Al2O3 [R-3], -0.8% biaxial strain in the (0001) plane by GGA-PBEsol -> relative change in the (0001) interplanar spacing 0.375 %
MoV₃Se₈ [C2/m] by HSEsol -> net magnetic moment μ 0.4 μB per atom
ordered Ga₀.₈Al₀.₂P [I4̄] by MACE-MPA-0 (machine-learned potential) -> formation enthalpy -0.5 eV atom⁻¹
NaTiSi₂O₆ pyroxene [C2/c], -0.75% uniaxial deformation along [100] by MACE-MPA-0 (machine-learned potential) -> volume 11 Å³ per atom; vs expt.: unstrained NaTiSi2O6 (C2/c): volume = 10.93 Å³/atom (200 K, diffraction)
trirutile Ta₂CrO₆ [P4₂/mnm] by r²SCAN -> net magnetic moment μ 0.0 μB per atom
ordered W₀.₅Mo₀.₅N [P3m1], (101̄0) biaxial strain, ε = -0.5% by PET-OMAD-S (machine-learned potential) -> ΔE vs. the undeformed cell 0.917 meV/atom, ⟨σ∥⟩ (tension positive) -3.090 GPa
CoNiSi₂ [P4/mmm] by LDA -> D(E) averaged from about 0.2 eV below to about 0.2 eV above EF 0.567 states/eV per atom, average Fermi velocity 4.027 10⁵ m/s
InGaAl4As6 [C222], +2.4% biaxial strain in the (001) plane by r²SCAN+D4 -> orientationally averaged effective hole mass (harmonic average) 0.210 m_e, ΔE vs. the undeformed cell 9.144 meV/atom, ⟨σ∥⟩ (tension positive) 2.537 GPa
Hg₂PbSe₂Te [Immm] by PET-MAD-S 1.6 (machine-learned potential) -> arithmetic mean of the Voigt and Reuss shear moduli 19.08 GPa, VRH Young's modulus 50.68 GPa
MgCuSe₂ [P3m1] by r²SCAN -> calculated band-gap energy 0.0 eV
MgSiS₃, two-dimensional crystal by rev-vdW-DF2 -> D(E) averaged from about 0.2 eV below to about 0.2 eV above EF 0.335 states/eV per atom
LiCaSb [P4/nmm] by WC -> orientationally averaged effective hole mass (harmonic average) 0.257 m_e, arithmetic mean of the Voigt and Reuss shear moduli 28.78 GPa, VRH Young's modulus 69.31 GPa, C11 88.27 GPa, C12 13.62 GPa
stannite Cu₂CdSiTe₄ [I4̄2m] by SevenNet-0+D3(BJ) (machine-learned potential) -> wavenumber of the lowest-lying optical phonon at the Brillouin zone centre (negative if imaginary) 28.48 cm⁻¹
ordered In₀.₂₅Al₀.₇₅Sb [Amm2] by PET-MAD-S 1.6 (machine-learned potential) (remark: without LO-TO splitting) -> maximum zone-center phonon frequency (no LO-TO splitting) 320 cm⁻¹
silicon (Si) [C2/m] by GGA-PBE -> wavenumber of the lowest-lying optical phonon at the Brillouin zone centre (negative if imaginary) 88.26 cm⁻¹
K₂AuAs [Cmcm] by GLLB-SC (remark: doubtful) -> orientationally averaged effective hole mass (harmonic average) 2.089 m_e
Pb₂SnTiO₆ [P4mm], space group Cm before optimization by GGA-PBEsol -> calculated direct band gap 2.216 eV
θ-dinickel silicide [P6₃/mmc], at 10 GPa by GGA-PBEsol -> D(E) averaged from about 0.2 eV below to about 0.2 eV above EF 0.530 states/eV per atom
ZrSnS₂Se₂ [P3m1] by PBE+D3(BJ) -> orientationally averaged effective hole mass (harmonic average) 0.324 m_e
FeCoPd [Pmm2] by SevenNet-l3i5 (machine-learned potential) (remark: doubtful: it relaxed to a cell whose proportions differ from the given one's by over 8%) -> wavenumber of the lowest-lying optical phonon at the Brillouin zone centre (negative if imaginary) 31.62 cm⁻¹
B₂NP [P6̄m2], at 2 GPa by PBE+D3(BJ) -> volume strain εV -6.326 %
InGa₅N₆ [Cm], (001) biaxial strain, ε = -0.5% by GGA-PBEsol -> CBM effective mass 0.14 m_e
Ti₃Sn [Pm3̄m], +0.75% uniaxial deformation along [001] by SevenNet-l3i5 (machine-learned potential) -> volume 18 Å³ per atom
SnSi₃CGe₃ [Pmm2], (001) biaxial strain, ε = -2.4% by rSCAN -> D(E) averaged from about 0.2 eV below to about 0.2 eV above EF 0.108 states/eV per atom